{"formula": "Mn3Mg2O8", "sg": "Pmn2_1, orthorhombic", "xc": "PBE+U", "volume [Å³/atom]": 11}
{"formula": "hexagonal ZnTe", "sg": "P6_3mc, hexagonal", "measured": "volume = 27.59 Å³/atom (diffraction)", "xc": "PBE+D3(BJ)", "volume [Å³/atom]": 29}
{"formula": "Ni4N", "sg": "P-43m", "xc": "DFT (PBE)", "volume [Å³/atom]": 11}
{"formula": "VTiGe2", "sg": "Pmmm, orthorhombic", "xc": "DFT (PBE)", "volume [Å³/atom]": 15}
{"formula": "GaN", "sg": "P6_3/mmc, hexagonal", "measured": "GaN (P63mc): volume = 11.52 Å³/atom (diffraction)", "xc": "MS2", "volume [Å³/atom]": 10}
{"formula": "In5BN6", "sg": "R3, rhombohedral", "xc": "r2SCAN+rVV10", "volume [Å³/atom]": 13}
{"formula": "ZnPbSSe", "sg": "P4/mmm, tetragonal", "xc": "DFT (PBEsol)", "volume [Å³/atom]": 22}
{"formula": "SnZnCu2S3Se", "sg": "P1, triclinic", "case": "+3.6% uniaxial strain along [010]", "xc": "r2SCAN meta-GGA", "volume [Å³/atom]": 21}
{"formula": "SnAu2InAg", "sg": "P3m1, trigonal", "case": "+1.2% biaxial strain in the (10-10) plane", "xc": "PET-OMat-S (machine-learned potential)", "volume [Å³/atom]": 23}
{"formula": "rhombohedral perovskite NbKO3", "measured": "NbKO3 (P4mm): volume = 12.98 Å³/atom (diffraction)", "xc": "DFT (PBEsol)", "volume [Å³/atom]": 13}
{"formula": "TiO2", "sg": "P3_121, trigonal", "measured": "TiO2 (P42/mnm): volume = 10.41 Å³/atom (diffraction)", "xc": "DFT (PBEsol)", "volume [Å³/atom]": 20}
{"formula": "Zn2HgCd5Se8", "sg": "P3m1, trigonal", "case": "-1% uniaxial strain along [0001]", "xc": "DFT (PBE)", "volume [Å³/atom]": 28}
{"formula": "Zn3P2", "sg": "Ia-3, cubic", "case": "at 5 GPa", "measured": "Zn3P2 (P42/nmc) at ambient pressure: volume = 18.59 Å³/atom (diffraction)", "xc": "DFT (PBEsol)", "volume [Å³/atom]": 17}
{"formula": "Al2Ga3InN6", "sg": "Cm, monoclinic", "case": "+1.5% biaxial strain in the (001) plane", "xc": "DFT-LDA", "volume [Å³/atom]": 12}
{"formula": "ZnSnS2", "sg": "Pm, monoclinic", "xc": "rev-vdW-DF2", "volume [Å³/atom]": 25}
{"formula": "BiSb3Se4Te2", "sg": "Pm, monoclinic", "case": "+0.8% biaxial strain in the (001) plane", "xc": "PBE+D3", "volume [Å³/atom]": 30}
{"formula": "TaNbCN", "sg": "P-6", "xc": "r2SCAN meta-GGA", "volume [Å³/atom]": 12}
{"formula": "Mg2ZrTiO6", "sg": "I4/m", "xc": "DFT (PBE)", "volume [Å³/atom]": 12}
{"formula": "Mg4Sn2SiGeO12", "sg": "R3", "xc": "DFT (PBE)", "volume [Å³/atom]": 10}
{"formula": "CuAgS", "sg": "Pnma, orthorhombic", "measured": "CuAgS (Pmc21): volume = 17.58 Å³/atom (13 K, diffraction)", "xc": "PET-OMAD-S (machine-learned potential)", "volume [Å³/atom]": 17}
{"formula": "Pb2SrBaO6", "sg": "Imm2, orthorhombic", "xc": "DFT (PBEsol)", "volume [Å³/atom]": 15}
{"formula": "Cs4GaPCl12", "sg": "R-3m", "xc": "DFT (PBEsol)", "volume [Å³/atom]": 30}
{"formula": "Cs2LiInBr6", "sg": "I4/mmm", "xc": "DFT (PBEsol)", "volume [Å³/atom]": 32}
{"formula": "Fe3Cr3Ge2", "sg": "P-6m2, hexagonal", "xc": "DFT (PBE)", "volume [Å³/atom]": 12}